| crystal | space group | case | theory | remark | result | measured |
|---|---|---|---|---|---|---|
| SrCrF4 | I4/mcm | spins alternating (101) planes | PBEsol+SOC | - | maximum local spin moment 3.627 Bohr magnetons; largest orbital moment magnitude on any atom 0.027 Bohr magnetons | - |
| SbSe$_{2}$ | C2/m | (001) in-plane biaxial strain of +3%, no out-of-plane cell relaxation | r2SCAN50 | - | calculated energy gap 3.35 eV | - |
| In$_{2}$Ga$_{2}$ZnCuO$_{8}$ | Pm | under uniaxial strain of -1% in the [010] direction | r2SCAN meta-GGA | - | largest O–ligand distance in the first coordination shell 2.209 Å; mean transverse strain ε$_{trans}$ 0.392 % | - |
| delta-GaSe | P6$_{3}$mc | under uniaxial strain of +1.2% in the [1-100] direction | HSE06+D3 | - | mean transverse strain ε$_{trans}$ -0.159 % | - |
| Hg$_{2}$SnSiAs$_{4}$ | Aem2 | - | DFT (PBEsol) | - | energy relative to the I-4 ordering 40.38 meV/atom | - |
| CdGa2SiO6 | R3 | - | HSE06 hybrid DFT | - | calculated minimum direct band gap 4.037 eV | - |
| TbPtSb | F-43m | - | PBEsol+U+SOC | doubtful: so small a gap may close between the k-points | calculated energy gap 0.02 eV | - |
| Hg$_{3}$SnSe$_{2}$Br$_{6}$ | C2/m | - | HSE06 hybrid DFT | - | calculated energy gap 2.28 eV | - |
| Cu$_{5}$In$_{2}$ | Cccm | lattice parameters set to Ag$_{5}$In$_{2}$ values | r2SCAN+rVV10 | - | calculated energy gap 0.00 eV | - |
| BaSnO3 | Pm-3m | at 12 GPa | r2SCAN meta-GGA | - | B$_{0}$ 214 GPa | BaSnO3 (cubic perovskite, Pm-3m): bulk modulus = 176 GPa (powder, 300 K, high-pressure synchrotron x-ray diffraction) |
| Fe$_{5}$Pt$_{2}$PdNi$_{2}$ | P4/mmm | - | DFT (PBEsol) | - | DOS near E$_{F}$ (about ±0.2 eV) 0.717 states/eV per atom; spin polarisation near the Fermi level -48.91 %; maximum local spin moment 2.765 Bohr magnetons | - |
| MnIr$_{2}$Zn | P4/mmm | - | vdW-DF-cx | not the ground state | calculated energy gap 0.00 eV | - |